We ran r2SCAN on NaAgO (sodium silver oxide) (Cmme) and found that its enthalpy of formation is -0.88 eV per atom.

When NaSrAs (P63/mmc) is calculated with r2SCAN, the enthalpy of formation is -0.99 eV per atom.

When defect chalcopyrite Hg2GeSe4 (I-4) is calculated with PBE, the magnetic moment is 0.00 μB/atom.

We ran r2SCAN on spinel zinc indium sulfide and found that its magnetic moment is 0.00 μB/atom.

In experiments on CsAg3S2 (C2/m), the volume is 24.09 Å³/atom (diffraction). When CsAg3S2 (C2/m) is calculated with r2SCAN+rVV10, the average volume per atom is 23.7 Å³/atom.

We ran DD-r2SCANH with spin-orbit coupling on BaPbAu4S4 (barium lead gold sulfide) (C2) and found that its computed electronic band gap is 2.15 eV.

We ran r2SCAN on Cd3Sb5O14 (R-3m) and found that its average volume per atom is 12.9 Å³/atom.

As measured, Bi2CuO4 (P4/ncc) has a volume of 14.96 Å³/atom (75 K, diffraction). We ran r2SCAN on copper bismuth oxide (P21/c) and found that its average volume per atom is 14.8 Å³/atom.

We ran HSE06 on Li3CdZn2Sb3 (lithium cadmium zinc antimonide) (Imm2) and found that its computed electronic band gap is 1.36 eV.

When ScFe4P12 (scandium iron phosphide) (Im-3) is calculated with r2SCAN, the ρ_calc is 4.62 g/cm3, the energy relative to competing phases is 71 meV per atom, the crystal binding energy relative to isolated atoms is 4.20 eV per atom and the N(EF) is 0.37 per eV per atom.

When LaIrH6 (lanthanum iridium hydride) (R-3m) is calculated with r2SCAN, the ρ_calc is 7.46 g/cm3, the energy relative to competing phases is -88 meV per atom and the crystal binding energy relative to isolated atoms is 3.74 eV per atom.

When η-TiNi3 (P63/mmc) is calculated with r2SCAN, the ρ_calc is 8.17 g/cm3, the energy relative to competing phases is -98 meV per atom, the crystal binding energy relative to isolated atoms is 5.13 eV per atom and the N(EF) is 0.17 per eV per atom.

When YHS (P63/mmc) is calculated with HSEsol, the computed electronic band gap is 2.70 eV.

When Fe2Sb2O7 (Fd-3m) is calculated with r2SCAN+U, the largest site-resolved magnetic moment is 3.55 μB, the volume magnetization μ0M is 0.00 T and the energy of the lowest non-ferromagnetic order relative to the ferromagnetic state is -6 meV per magnetic atom.

We ran PBE on Cs2HfTe3 (cesium hafnium telluride) (Cmcm) and found that its average volume per atom is 43.6 Å³/atom.

When EuBi2O4I (P4/mmm) is calculated with r2SCAN, the enthalpy of formation is -1.88 eV per atom.

When CsV2F7 (cesium vanadium fluoride) (P2/c) is calculated with r2SCAN+U, the ρ_calc is 3.96 g/cm3 and the energy relative to competing phases is 2 meV per atom.

We ran r2SCAN on LiSb(BO3)2 (R-3) and found that its ρ_calc is 4.27 g/cm3, its energy relative to competing phases is 1 meV per atom and its crystal binding energy relative to isolated atoms is 5.57 eV per atom.

When CsSb2O3Br (R3m) is calculated with HSE06, the computed electronic band gap is 4.03 eV.

We ran r2SCAN+rVV10 on TlHg3O2F3 (R-3m) and found that its computed electronic band gap is 0.82 eV.

When 2H delafossite AuAlO2 is calculated with r2SCANh, the computed electronic band gap is 1.72 eV.

We ran HSE06 on Cs4BiCl (cesium bismuth chloride) (P4/mmm) and found that its computed Eg^dir is 0.82 eV.

When Li2SrSiO4 (I-42m) (ion: Li, by: vacancy) is calculated with the learned potential PET-MAD (on structures that it relaxed and DFT didn't), the activation energy for Li vacancy hopping (machine-learned force field) is 0.96 eV and the Li vacancy migration barrier for 3D diffusion (machine-learning potential) is 1.76 eV.

We ran r2SCAN+U on Mg2MnWO6 (magnesium manganese tungsten oxide) (Pc) and found that its enthalpy of formation is -2.53 eV per atom.

When BaSc2OF6 (Cmmm) is calculated with r2SCAN, the computed Eg^dir is 5.49 eV.

When Fe2Hf5O13 (iron hafnium oxide) (P2/m) is calculated with PBE, the ρ_calc is 7.38 g/cm3 and the crystal binding energy relative to isolated atoms is 7.01 eV per atom.

We ran r2SCAN on La4Ga9Ge (Amm2) and found that its ρ_calc is 6.59 g/cm3, its energy relative to competing phases is 41 meV per atom, its crystal binding energy relative to isolated atoms is 3.94 eV per atom and its N(EF) is 0.37 per eV per atom.

We ran r2SCAN on LiTaWO6 (P312) and found that its computed electronic band gap is 3.60 eV.

When La2HfWO8 (lanthanum hafnium tungsten oxide) (C2) is calculated with HSE06, the computed Eg^dir is 4.49 eV, the ρ_calc is 7.66 g/cm3 and the energy relative to competing phases is 40 meV per atom.

We ran HSEsol on K2GeBr6 (Fm-3m) and found that its average volume per atom is 30.4 Å³/atom.

We ran r2SCAN+rVV10 on intermetallic CsPt2Hg3 (P6/mmm) and found that its shear modulus μ is 22 GPa and its Young modulus is 59 GPa.

When RbNbBr3 (rubidium niobium bromide) (P63/mmc) is calculated with PBE, the computed Eg^dir is 0.73 eV.